Simulation summary

crystal; symmetry; case; functional; remark; result; experiment
CsIBrF; No. 139; -; PBEsol+D3(BJ); -; direction-averaged hole mass m_h (harmonic mean) 1.828 m0; -
Hf5CN4; C2/m; (100) surface, 4.6 Å film; GGA-PBEsol; doubtful; density of states within about 0.2 eV of the Fermi energy 0.443 states/eV per atom; -
Ag2CuInS4; No. 82; (100) facet, film 11.2 angstroms in thickness; r²SCAN; -; "mean nearest-neighbour distance 2.319 angstrom; vertical distance between the film's topmost and bottommost nuclei 11.83 angstrom; minimum nearest-neighbour distance 2.066 angstrom"; -
Sc3IrGa5; No. 189; (10-10) facet, film 17.1 angstroms in thickness; HSE; doubtful: it includes the strain energy of another functional's geometry; surface energy γ 1.65 J/m²; -
CaIrSn; -; (100) film, about 11 Å thick (on the ordered crystal's own axes), with Mg for the outermost Ca; r²SCAN; -; calculated energy band gap 0.00 eV; -
Mn2FeTaO6; R3; Ag substituting for Mn (site 1 of 2), 1 in 8; HSE; doubtful: it includes the strain energy of another functional's geometry; ΔE_sub 4.76 eV; -
Pd5Ag2Te; No. 107; point defect v(Ag)^{0}, 32 atoms per supercell; r2SCAN+D3(BJ); -; density of states within about 0.4 eV of the Fermi energy 0.436 states/eV per atom; -
Li2BaCd2Ge2; No. 166; -; r²SCAN; -; "unit cell dimension a 4.592 angstrom; lattice parameter c 26.26 angstrom; density ρ 5.415 g/cm^3; mean nearest-neighbour distance 2.822 angstrom; minimum nearest-neighbour distance 2.700 angstrom"; a = 4.593, c = 26.119 Å (single crystal, 200 K, single-crystal X-ray diffraction)
BeAg2SiTe4; No. 82; point defect Sn(Si), 1/4 substitution; PET-OMat-S (machine-learned potential); -; ΔE_sub -0.27 eV; -
LaBiO3; No. 14; -; MACE-MPA-0 (machine-learned potential); -; volume 18.2 Å3/atom; -
HfIn2; No. 141; (001) facet, film 13.4 angstroms in thickness; MS-B86bl; doubtful: it includes the strain energy of another functional's geometry; surface energy γ 1.18 J/m²; -
Y4Rh3Pd; No. 123; -; r2SCAN+SOC; -; density of states within about 0.4 eV of the Fermi energy 0.491 states/eV per atom; -
GdSI; Pmmn; -; HSE06+D3(BJ); -; calculated energy band gap 3.18 eV; -
Na2CdSiSeS3; No. 8; -; AM05; -; heat of formation -0.89 eV atom⁻¹; -
V2CrCo; No. 123; (110) facet, film 8.1 angstroms in thickness; PBEsol+DMFT; -; "maximum dynamically screened moment of a d shell in the paramagnetic state 0.892 Bohr magnetons; maximum short-time (τ = 0) d-shell moment 2.285 Bohr magnetons; quasiparticle mass enhancement 1.616"; -
NbCoAl5; No. 123; point defect Co(Al)^{0} (11-fold site), 28 atoms per supercell; HSE; -; density of states within about 0.4 eV of the Fermi energy 0.280 states/eV per atom; -